DFT results

Formula, Space group, System, measured, Method, Remark, Result
NaTmS₂, R3̄m, -, -, r²SCAN+rVV10, 4f moments left out, net spin moment 0.00 Bohr magnetons per atom
rock-salt ScS, Fm-3m, -, volume = 17.23 Å³/atom (diffraction), r²SCAN+rVV10, -, V/N 17.5 Å3/atom
Ca3UO6, P21/c, -, "Ca3UO6 (phase not stated): formation enthalpy = -3305.4 kJ/mol (298.15 K, solution calorimetry)", r²SCAN, -, heat of formation -3.40 eV/atom
Ca₂Pb₃O₈, C2/m, -, -, r²SCAN, -, net spin moment 0.00 Bohr magnetons per atom
cubic perovskite PbTiO₃, -, -, -, derived from a search for surface states (r²SCAN), may differ on a face or cut of like energy; the crystal distorts in a learned potential, semilocal Eg(surface)/Eg(bulk) 100 %
CaNi₃Zn₂, P6/mmm, -, -, r²SCAN, -, net spin moment 0.00 Bohr magnetons per atom
CrAs, Pnma, NM calculation, -, r²SCAN+rVV10, -, heat of formation -0.05 eV/atom
ErNi6Ge4, P-6m2, -, -, r²SCAN, -, crystal density 9.16 g/cm3; ΔE vs. competing phases 7 meV atom⁻¹; DOS at the Fermi level 0.57 per eV per atom
Ti₈NiZn₃, P4/mmm, -, -, r²SCAN, -, net spin moment 0.00 Bohr magnetons per atom
TiVC, Pnma, -, -, r²SCAN, -, crystal elongation from the Wulff construction 1.04; equilibrium crystal shape (ECS) flatness 1.179; proportion of the equilibrium particle surface occupied by the dominant facet type 24 %; mean surface energy of the equilibrium morphology 2.73 J/m2; energy of formation for a particle 5 nanometres in size -0.361 eV/atom; sphericity of the equilibrium crystal shape 0.95
Ni₅S₈, F4̄3m, -, -, r²SCAN+rVV10, -, net spin moment 0.00 Bohr magnetons per atom
Na2CuF4, P21/c, (10-2) surface, -, r²SCAN, -, VBM depth below vacuum 5.34 eV
GdCoGa2, Cmmm, (100) surface, -, r²SCAN, -, work function Φ 4.12 eV
Sr₃AlHO₄(100) surface, I4/mcm, -, -, r²SCAN, -, surface energy 1.09 J/m2
Ag₂MgSiSe₄, I4̄2m, -, -, HSE, -, "calculated smallest direct band-gap energy Eg,dir 1.83 eV; calculated E_gap with SO coupling 1.75 eV"
Ca₃SbBO₃, P6₃/mmc, -, -, HSE, -, calculated electronic band gap 2.89 eV
MgNi₆Si₄(202̄1) surface, P6̄m2, -, -, the study of adsorption in HSE06+D4 (starting from r²SCAN's structures), on one of two sides that nearly tie, hydrogen adsorption energy E_ads at the HSE06-D4 level -0.85 eV; E_ads(H) − E_ads(CO) (HSE06+D4) 1.11 eV
AgCrF₄, P2₁/c, -, -, r²SCAN+U, -, V/N 12.9 Å3/atom
PrMoN₂, Pnma, "V_N[0] defect, at the N-rich extreme", -, r²SCAN, -, energy of formation 1.97 eV
P₄Se₄(120) surface, P2₁/c, -, -, r²SCAN+rVV10, -, surface energy 0.20 J/m2
Th₄GeSb₃, P2/c, -, -, r²SCAN, -, crystal density 9.02 g/cm3; ΔE vs. competing phases 2 meV atom⁻¹; energy of cohesion 5.49 eV/atom; DOS at the Fermi level 0.53 per eV per atom
Sc3Fe8Al, P3m1, -, -, r²SCAN, -, heat of formation -0.14 eV/atom
CuZn₂AlSe₄, I4̄2m, -, -, HSE, -, net spin moment 0.00 Bohr magnetons per atom
Ta₄MoAs₄(110) surface, I4/m, slab: large, -, r²SCAN, -, r2SCAN-calculated hydrogen adsorption energy ΔE_H -0.266 eV
Ag₂CdSiTe₄, I4̄2m, -, -, DD-r²SCANH with spin-orbit coupling, -, calculated electronic band gap 0.98 eV
L10 AgSbTe₂, -, -, -, r²SCAN+rVV10, -, net spin moment 0.00 Bohr magnetons per atom
MgZn2S3, Imm2, -, -, G0W0 with spin-orbit coupling, -, calculated electronic band gap 4.09 eV
spinel MgIn₂S₄, -, -, -, "r²SCAN+U, scaled to measurement", -, Mn²⁺ emission energy (r2SCAN+U) 2.29 eV
Y₄O₄S₃, Amm2, -, -, HSE, -, calculated electronic band gap 3.07 eV
Ta₃S₂, Aem2, -, volume = 18.05 Å³/atom (diffraction), r²SCAN-L, -, V/N 18.5 Å3/atom
AgGa₇Al₈Sb₁₆, P1, -, -, GGA-PBEsol, -, V/N 28.9 Å3/atom
Zn4Te3Se, P-43m, Bi on Te's site, -, "the study of a defect (r²SCAN+rVV10, against HSE06's band edges, with one trapped carrier's self-interaction removed)", -, ΔEf of the defect at midgap under optimal growth conditions for its formation 0.91 eV